{"compound": "Mg4SSe2Te", "space_group": "#25", "system": "at 2 GPa", "method": "DFT-PBEsol", "theoretical smallest direct gap [eV]": 1.963}
{"compound": "YOCl", "space_group": "Pmmn", "method": "r2SCAN+D3(BJ)", "theoretical smallest direct gap [eV]": 5.536}
{"compound": "SnPb2TeO4Br2", "space_group": "#38", "system": "under biaxial strain of +1.2% in the (100) plane", "method": "DFT-HSE06", "theoretical smallest direct gap [eV]": 2.481, "harmonic mean of the directional hole effective masses [mₑ]": 1.197, "strain-induced change in total energy [meV/atom]": 1.526, "mean in-plane normal stress in the tension-positive convention [GPa]": 0.973}
{"compound": "SnZnSi2O6", "space_group": "#146", "system": "keeping the SnZnGe2O6 lattice", "method": "DFT-HSE06", "theoretical smallest direct gap [eV]": 4.118, "optical transition energy (median) [eV]": 9.614}
{"compound": "wurtzite cadmium selenide", "space_group": "#186", "system": "shear strain of +6.75% between the [11-20] and [0001] directions", "method": "PBEsol+D3(BJ)", "theoretical smallest direct gap [eV]": 0.659, "measured": "unstrained CdSe (P63mc): band gap = 1.8 eV (0 K)"}
{"compound": "antipolar orthorhombic zirconium dioxide", "system": "shear strain of +1.5% between the [010] and [001] directions", "method": "DFT-HSE06", "theoretical smallest direct gap [eV]": 5.533, "measured": "unstrained ZrO2 (monoclinic, P21/c): smallest direct gap = 5.3 eV (electron energy loss spectroscopy)"}
{"compound": "CdHfF6", "space_group": "#148", "system": "at 6 GPa", "method": "evGW0@r2SCAN", "theoretical smallest direct gap [eV]": 10.00}
{"compound": "wurtzite gallium arsenide", "space_group": "#186", "system": "shear strain of +5.4% between the [0001] and [1-100] directions", "method": "PBEsol+D3(BJ)", "theoretical smallest direct gap [eV]": 0.529, "measured": "unstrained GaAs (cubic, F-43m): band gap = 1.4 eV (298 K)"}
{"compound": "CsInS2", "space_group": "#166", "system": "keeping the CsScS2 lattice", "method": "DFT-HSE06", "theoretical smallest direct gap [eV]": 3.291, "harmonic mean of the directional hole effective masses [mₑ]": 0.655}
{"compound": "Na2InBiBr6", "space_group": "#146", "method": "rSCAN", "theoretical smallest direct gap [eV]": 2.631}
{"compound": "PtSCl2", "space_group": "P-1", "system": "+1.2% biaxial strain in the (100) plane", "method": "DFT-HSE06", "theoretical smallest direct gap [eV]": 2.884}
{"compound": "InAl3PAs3", "space_group": "#25", "system": "-2.4% uniaxial deformation along [001], cell otherwise fixed", "method": "DFT-r2SCAN", "theoretical smallest direct gap [eV]": 1.626}
{"compound": "Pb2SeTe", "space_group": "#31", "method": "HSE12", "theoretical smallest direct gap [eV]": 1.052, "measured": "PbSe0.5Te0.5 (alloy, Fm-3m): band gap = 0.3 eV (300 K, optical gap)"}
{"compound": "LaTaN2O", "space_group": "#69", "system": "-3% uniaxial deformation along [100]", "method": "DFT-HSE06", "theoretical smallest direct gap [eV]": 1.657, "harmonic mean of the directional hole effective masses [mₑ]": 0.319, "strain-induced change in total energy [meV/atom]": 14.62, "σ_uniaxial (tensile > 0) [GPa]": -12.09, "measured": "unstrained LaTaN2O (alloy, Imma): band gap = 2.0 eV (optical measurement)"}
{"compound": "CaSb2O4", "space_group": "#139", "method": "DFT-HSE06", "theoretical smallest direct gap [eV]": 2.161, "harmonic mean of the directional hole effective masses [mₑ]": 0.807}
{"compound": "Pt8SeS7", "space_group": "P1", "system": "+1.6% uniaxial strain along [010]", "method": "DFT-r2SCAN", "theoretical smallest direct gap [eV]": 0.389}